We ran MACE-MPA-0 (machine-learned potential) on PtPdNi2Si2 (P4mm, tetragonal) (remark: without LO-TO splitting) and found that its ω_max(Γ) is 423 cm-1.

When LaGaSe2 (Pmc21) is calculated with HISS, the incompressibility is 65 GPa.

When Ba2SrSnO (P4/mmm, tetragonal) is calculated with DFT-LDA, the atomic volume is 29.0 A^3/atom.

We ran GGA-PBEsol on SrCaAsCl (R3m, rhombohedral) and found that its lowest zone-centre optic mode frequency (negative when imaginary) is 86.69 cm-1, its ε_∞ (isotropic average) is 6.054 and its mean long-wavelength refractive index is 2.460.

We ran r²SCAN on TaRh2Ni (P4/mmm, tetragonal) and found that its atomic volume is 13.7 A^3/atom.

When NbNi2Cu (P4/mmm, tetragonal) is calculated with WC, the N(E) within ~0.2 eV of E_F is 1.073 states/eV per atom and the Fermi velocity averaged over the Fermi surface is 2.670 10⁵ m/s.

When Ga4BAs5 (I-4, tetragonal) is calculated with vdW-DF3-opt1, the atomic volume is 20.4 A^3/atom.

When Ta3NbTe8 (R-3m, rhombohedral) is calculated with vdW-DF-cx, the N(E) within ~0.4 eV of E_F is 0.602 states/eV per atom.

We ran GGA-PBEsol on LaNi2 (Fd-3m) (on the lattice of LaRh2) and found that its lowest zone-centre optic mode frequency (negative when imaginary) is 74.12 cm-1.

When NbV2In3 (C2/m) is calculated with r²SCAN, the lowest zone-centre optic mode frequency (negative when imaginary) is 100.7 cm-1.

When GaAlO3 (Pmn2_1, orthorhombic) is calculated with GGA-PBEsol, the atomic volume is 14.3 A^3/atom.

In the lab, Ni2In (P63/mmc) shows a volume of 12.97 Å³/atom (diffraction). When Ni2In (Fd-3m) is calculated with DFT-LDA, the atomic volume is 13.0 A^3/atom.

When ScRhZn2 (I4/mmm) is calculated with DFT-LDA, the atomic volume is 14.3 A^3/atom.

We ran PBEsol0 on CsTl2I3 (P-3m1, trigonal) and found that its atomic volume is 45.9 A^3/atom.

We ran MACE-MPA-0 (machine-learned potential) on Al5Y (P4/mmm) and found that its atomic volume is 19.1 A^3/atom.

When BaCaPdO4 (P2/m, monoclinic) is calculated with vdW-DF3-opt1 (remark: doubtful), the directionally averaged hole effective mass (harmonic mean) is 1.281 m_e.

When Ni3In2Ge (P6/mmm) is calculated with MACE-MPA-0 (machine-learned potential), the formation energy is -0.16 eV per atom.

We ran vdW-DF2 on Sr2ZnAl (R3m, rhombohedral) and found that its N(E) within ~0.2 eV of E_F is 1.068 states/eV per atom and its Fermi velocity averaged over the Fermi surface is 3.057 10⁵ m/s.

We ran GGA-PBEsol on CrIr3 (Pm-3m, cubic) (+0.75% biaxial strain in the (110) plane) and found that its lowest zone-centre optic mode frequency (negative when imaginary) is 119.9 cm-1.

We ran HSE on CaAuZn2Sn (I4mm, tetragonal) and found that its incompressibility is 62 GPa.

When ZrTa2W (P4/mmm, tetragonal) is calculated with HSE, the N(E) within ~0.2 eV of E_F is 1.048 states/eV per atom and the Fermi velocity averaged over the Fermi surface is 4.638 10⁵ m/s.

When SnGeO4 (Pmmm, orthorhombic) (+1.5% uniaxial strain along [100]) is calculated with HSE, the lowest zone-centre optic mode frequency (negative when imaginary) is 95.06 cm-1.

We ran HSE on IrAg2CuAl4 (P3m1, trigonal) and found that its theoretical energy band gap is 0.00 eV.

When Ti3PtCo2 (P4/mmm) is calculated with GGA-PBEsol, the atomic volume is 13.4 A^3/atom.

We ran PET-OMat-S (machine-learned potential) on zinc-blende HgSe (F-43m) (-2% biaxial strain in the (111) plane) and found that its E_strain is 6.142 meV atom⁻¹ and its average of the two in-plane principal stresses (tension taken as positive) is -1.610 GPa.

We ran r²SCAN on Hg4CdS5 (I-4m2, tetragonal) and found that its atomic volume is 26.0 A^3/atom.

When Ba3Lu4O9 (R32, rhombohedral) (+2% biaxial strain in the (0001) plane, other dimensions held) is calculated with r2SCAN+D3(BJ), the ε_∞ (isotropic average) is 3.979, the mean long-wavelength refractive index is 1.995 and the Δn (n_e − n_o) is 0.033.

We ran r²SCAN on Na5CuO4 (C2/m, monoclinic) (remark: doubtful) and found that its ε_∞ (isotropic average) is 3.597 and its mean long-wavelength refractive index is 1.897.

In the lab, In0.8Ga0.2As (alloy, zinc blende, F-43m) shows a band gap of 0.51 eV (film, 300 K, photoluminescence). When In4GaAs5 (I-4, tetragonal) (on the lattice of In4GaP5) is calculated with PBEsol0+SOC, the theoretical energy band gap is 1.72 eV.

When ScAlN2 (I4_1/amd, tetragonal) is calculated with r²SCAN, the cell parameter a is 4.373 angstrom, the c lattice constant is 8.368 angstrom, the ρ is 4.149 g cm⁻³, the avg. NN distance r_NN is 2.034 angstrom, the shortest Al–X distance (X in the first shell) is 1.983 angstrom and the longest Al bond length in the first coordination shell is 2.189 angstrom.

Experimentally, AlN (F-43m) has a highest zone-centre phonon of 646 cm⁻¹ (film, infrared spectroscopic ellipsometry). We ran r²SCAN on AlN (P4_2/mnm, tetragonal) (at 3 GPa) (remark: without LO-TO splitting) and found that its ω_max(Γ) is 847 cm-1.

We ran PET-OMat-S (machine-learned potential) on CaBi (P6_3/mmc, hexagonal) and found that its atomic volume is 35.5 A^3/atom.